Crystal & Symmetry & System & Method & Remark & Volume [Å³ per atom] & observed \\
\hline
Eu2CdZn & P4/mmm & at 2 GPa & DFT (PBEsol) & - & 24.9 & - \\
β-tantalum heminitride & - & - & DFT (PBE) & - & 13.5 & - \\
TaVS$_5$ & Pm, monoclinic & at 2.5 GPa & PET-OMat-S (machine-learned potential) & - & 20.4 & - \\
MgPbN$_2$ & R$\bar{3}$m, rhombohedral & - & DFT (PBE) & - & 12.7 & - \\
TaMo$_3$S$_8$ & Pmm2, orthorhombic & - & r2SCAN+D3(BJ) & - & 18.2 & - \\
NiHf$_2$ & Fm$\bar{3}$m, cubic & - & r2SCAN meta-GGA & - & 19.7 & NiHf2 (I4/mcm): volume = 17.95 Å³/atom (diffraction) \\
Na$_4$VFe$_3$O$_8$ & C2/m, monoclinic & - & PBE+U & - & 11.0 & - \\
AuCuSn2 & R-3 & - & PET-MAD-S 1.6 (machine-learned potential) & - & 20.9 & - \\
Al$_3$B$_5$C & Amm2, orthorhombic & -1.5% biaxial strain in the (001) plane & PET-OMAD-S (machine-learned potential) & - & 8.2 & - \\
HfZr$_2$TiO$_8$ & C222, orthorhombic & -1% biaxial strain in the (001) plane & DFT-LDA & - & 13.0 & - \\
Cd$_2$SeTe & P$\bar{4}$m2, tetragonal & - & BLYP & - & 35.0 & - \\
WMo$_3$S$_6$Se$_2$ & Pm, monoclinic & -0.5% uniaxial strain along [010] & r2SCAN+D3(BJ) & - & 18.5 & - \\
Sn$_3$SiO$_8$ & P2/m, monoclinic & at 10 GPa & r2SCAN meta-GGA & - & 10.6 & - \\
LiAgCl$_2$ & R$\bar{3}$m, rhombohedral & -2% uniaxial strain along [0001] & r2SCAN+rVV10 & - & 18.7 & - \\
Ru$_2$AsSi & Fm$\bar{3}$m, cubic & - & DFT (PBE) & - & 13.7 & - \\
Sn$_2$SeTe$_3$ & P3m1, trigonal & - & r2SCAN+rVV10 & - & 30.4 & - \\
RhCd$_2$ & P4/mmm, tetragonal & +1.6% biaxial strain in the (001) plane & DFT (PBEsol) & - & 20.8 & - \\
rutile titanium(IV) oxide & P4$_2$/mnm, tetragonal & +1% uniaxial strain along [100] & revPBE & - & 10.9 & unstrained TiO2 (P42/mnm): volume = 10.41 Å³/atom (diffraction) \\
LiPt$_6$Pd & P4/mmm, tetragonal & -3% uniaxial strain along [001] & PET-OMat-S (machine-learned potential) & - & 14.9 & - \\
Al$_4$SbAs$_3$ & P$\bar{4}$3m, cubic & - & DFT (PBEsol) & - & 24.4 & - \\
Sr$_2$ZrTiO$_6$ & Amm2, orthorhombic & - & MACE-MPA-0+D3(BJ) (machine-learned potential) & - & 13.5 & - \\
Ba$_2$TiMnSb$_4$ & I$\bar{4}$m2, tetragonal & - & DFT (PBE) & doubtful & 30.8 & - \\
MgCdSSe & P3m1, trigonal & -1.2% biaxial strain in the (10-10) plane & PET-OMAD-S (machine-learned potential) & - & 25.1 & - \\
Ge$_2$SbBiTe$_5$ & P3m1, trigonal & - & rev-vdW-DF2 & - & 30.7 & - \\